Ga2AlN3 in I-4m2, +0.5% biaxial strain in the (001) plane by PBEsol => stiffness matrix element C33 263.1 GPa, stiffness matrix element C44 158.6 GPa, strain energy Es 0.322 meV/atom, VRH Poisson's ratio 0.260, longitudinal acoustic velocity (polycrystalline average) 8.045 km s⁻¹, aggregate shear-wave velocity VS 4.584 km s⁻¹
D022 niobium trialuminide in I4/mmm by PBEsol => stiffness matrix element C33 284.7 GPa, stiffness matrix element C44 110.2 GPa, highest zone-center phonon frequency of the computed cell 396.1 1/cm, VRH Poisson's ratio 0.176, longitudinal acoustic velocity (polycrystalline average) 7.814 km s⁻¹, aggregate shear-wave velocity VS 4.900 km s⁻¹
hexagonal TaMo3N4 (tantalum molybdenum nitride) in P-6m2 by PBEsol => stiffness matrix element C33 799.5 GPa, stiffness matrix element C44 257.8 GPa, VRH Poisson's ratio 0.234, longitudinal acoustic velocity (polycrystalline average) 8.006 km s⁻¹, aggregate shear-wave velocity VS 4.718 km s⁻¹, θD from elastic constants 722.0 K
defect chalcopyrite zinc gallium telluride in I-4 by PBEsol => stiffness matrix element C33 55.10 GPa, stiffness matrix element C44 29.07 GPa, VRH Poisson's ratio 0.244, longitudinal acoustic velocity (polycrystalline average) 3.331 km s⁻¹, aggregate shear-wave velocity VS 1.939 km s⁻¹, θD from elastic constants 207.1 K
tetragonal Ni-Ag-Cu compound NiAgCu2 in I4/mmm by r²SCAN => stiffness matrix element C33 185.7 GPa, stiffness matrix element C44 77.65 GPa, Drude plasma energy ħω_p averaged over directions 5.922 eV, ωp (basal plane) 5.668 eV, intraband plasma frequency ωp (E ∥ c) 6.401 eV, ρ × λ (directional average) 9.401 10⁻¹⁶ Ω m²
trigonal GaAlP2 (gallium aluminum phosphide) in P3m1, (0001)-plane biaxial strain: +2% by PBEsol => stiffness matrix element C33 166.8 GPa, stiffness matrix element C44 39.24 GPa, strain energy Es 9.408 meV/atom, mean in-plane stress (negative in compression) 3.628 GPa, VRH Poisson's ratio 0.241, longitudinal acoustic velocity (polycrystalline average) 6.601 km s⁻¹
rhombohedral CaCN2 (calcium cyanamide) in R-3m, (0001)-plane biaxial strain: +0.75% by PBEsol => stiffness matrix element C33 203.8 GPa, stiffness matrix element C44 6.99 GPa, strain energy Es 0.443 meV/atom, mean in-plane stress (negative in compression) 0.812 GPa, VRH Poisson's ratio 0.375
CaCu5-type SrCu5 in P6/mmm by PBEsol => stiffness matrix element C33 174.4 GPa, stiffness matrix element C44 44.55 GPa, VRH Poisson's ratio 0.329, longitudinal acoustic velocity (polycrystalline average) 4.429 km s⁻¹, aggregate shear-wave velocity VS 2.235 km s⁻¹, θD from elastic constants 299.8 K
rutile SnO2 in P42/mnm, started as Pnnm by PBEsol => stiffness matrix element C33 406.2 GPa, stiffness matrix element C44 89.66 GPa, E − E_rutile 0.000 meV/atom, VRH Poisson's ratio 0.301; vs experimental value: C33 449.6 GPa (cassiterite (rutile structure), 298 K), C44 103.7 GPa (single crystal), Poisson's ratio 0.294 (rutile, 298 K, Hill average from single-crystal constants, ultrasonic pulse)
wurtzite aluminum nitride by PBEsol => stiffness matrix element C33 356.2 GPa, stiffness matrix element C44 112.0 GPa, VRH Poisson's ratio 0.251, Vickers hardness (empirical model) 18.16 GPa, longitudinal acoustic velocity (polycrystalline average) 10.54 km s⁻¹, aggregate shear-wave velocity VS 6.077 km s⁻¹; vs experimental value: C33 398 GPa (wurtzite), C44 125 GPa (wurtzite, 298 K), Poisson's ratio 0.24 (ceramic), Knoop hardness 1230 kgf/mm² (100 g load), longitudinal speed of sound 10.7 km/s (ceramic, density 3.23 g/cm3), transverse speed of sound 6333 m/s (wurtzite)
wurtzite magnesium selenide in P6_3mc by PBEsol => stiffness matrix element C33 68.28 GPa, stiffness matrix element C44 13.76 GPa, VRH Poisson's ratio 0.363, longitudinal acoustic velocity (polycrystalline average) 4.531 km s⁻¹, aggregate shear-wave velocity VS 2.103 km s⁻¹, θD from elastic constants 237.6 K
cristobalite-type boron arsenate, (001)-plane biaxial strain: +1.5% by PBEsol => stiffness matrix element C33 97.32 GPa, stiffness matrix element C44 46.86 GPa, strain energy Es 0.891 meV/atom, mean in-plane stress (negative in compression) 0.975 GPa, VRH Poisson's ratio 0.179, longitudinal acoustic velocity (polycrystalline average) 5.440 km s⁻¹
tetragonal Ge3C in P-4m2 by PBE => stiffness matrix element C33 168.4 GPa, stiffness matrix element C44 78.97 GPa, VRH Poisson's ratio 0.225, Vickers hardness (empirical model) 9.385 GPa, longitudinal acoustic velocity (polycrystalline average) 5.679 km s⁻¹, aggregate shear-wave velocity VS 3.384 km s⁻¹
hexagonal Hf3TaB8 (hafnium tantalum boride) in P6/mmm by PBEsol => stiffness matrix element C33 457.0 GPa, stiffness matrix element C44 271.4 GPa, highest zone-center phonon frequency of the computed cell 818.1 1/cm, energy relative to the composition-weighted average of HfB2 and TaB2 in their P6/mmm forms -8.843 meV/atom, VRH Poisson's ratio 0.161, longitudinal acoustic velocity (polycrystalline average) 7.199 km s⁻¹
rhombohedral Be-Cu compound BeCu in R-3m by PBEsol => stiffness matrix element C33 333.6 GPa, stiffness matrix element C44 65.89 GPa, VRH Poisson's ratio 0.290, longitudinal acoustic velocity (polycrystalline average) 6.348 km s⁻¹, aggregate shear-wave velocity VS 3.452 km s⁻¹, θD from elastic constants 541.8 K
Ti2NbCN2 in I4mm by PBEsol => stiffness matrix element C33 595.4 GPa, stiffness matrix element C44 159.9 GPa, Drude plasma energy ħω_p averaged over directions 6.900 eV, ωp (basal plane) 7.899 eV, intraband plasma frequency ωp (E ∥ c) 4.248 eV, ρ × λ (directional average) 7.841 10⁻¹⁶ Ω m²
NaInO2 in R-3m by PBEsol => stiffness matrix element C33 146.8 GPa, stiffness matrix element C44 44.09 GPa, VRH Poisson's ratio 0.254, longitudinal acoustic velocity (polycrystalline average) 5.598 km s⁻¹, aggregate shear-wave velocity VS 3.215 km s⁻¹, θD from elastic constants 459.2 K
tetragonal Zn2SSe in P-4m2 by PBEsol => stiffness matrix element C33 97.94 GPa, stiffness matrix element C44 43.08 GPa, VRH Poisson's ratio 0.311, longitudinal acoustic velocity (polycrystalline average) 4.850 km s⁻¹, aggregate shear-wave velocity VS 2.541 km s⁻¹, θD from elastic constants 308.2 K
tetragonal Ta-Co-Ag compound TaCo2Ag in P4/mmm by PBEsol => stiffness matrix element C33 316.8 GPa, stiffness matrix element C44 151.3 GPa, VRH Poisson's ratio 0.297, longitudinal acoustic velocity (polycrystalline average) 5.407 km s⁻¹, aggregate shear-wave velocity VS 2.904 km s⁻¹, θD from elastic constants 409.4 K
tetragonal titanium hydride, P = 6 GPa by PBEsol => stiffness matrix element C33 195.6 GPa, stiffness matrix element C44 28.43 GPa, VRH Poisson's ratio 0.412, longitudinal acoustic velocity (polycrystalline average) 7.256 km s⁻¹, aggregate shear-wave velocity VS 2.811 km s⁻¹, θD from elastic constants 503.3 K
tetragonal Hf2TaNbC4 (hafnium tantalum niobium carbide) in P4/mmm by r²SCAN => stiffness matrix element C33 629.4 GPa, stiffness matrix element C44 196.7 GPa, VRH Poisson's ratio 0.197, longitudinal acoustic velocity (polycrystalline average) 6.919 km s⁻¹, aggregate shear-wave velocity VS 4.252 km s⁻¹, θD from elastic constants 614.2 K
rhombohedral Sr2PI in R-3m by PBEsol => stiffness matrix element C33 47.59 GPa, stiffness matrix element C44 19.33 GPa, VRH Poisson's ratio 0.245, longitudinal acoustic velocity (polycrystalline average) 3.735 km s⁻¹, aggregate shear-wave velocity VS 2.171 km s⁻¹, θD from elastic constants 222.7 K
alpha-aluminum hydride by PBEsol => stiffness matrix element C33 127.2 GPa, stiffness matrix element C44 59.59 GPa, VRH Poisson's ratio 0.064, longitudinal acoustic velocity (polycrystalline average) 8.175 km s⁻¹, aggregate shear-wave velocity VS 5.579 km s⁻¹, θD from elastic constants 909.7 K
CuAu-ordered Ga2PAs in P-4m2, (001)-plane biaxial strain: -1% by PBEsol => stiffness matrix element C33 130.3 GPa, stiffness matrix element C44 60.58 GPa, strain energy Es 2.022 meV/atom, mean in-plane stress (negative in compression) -1.312 GPa, VRH Poisson's ratio 0.253, longitudinal acoustic velocity (polycrystalline average) 5.492 km s⁻¹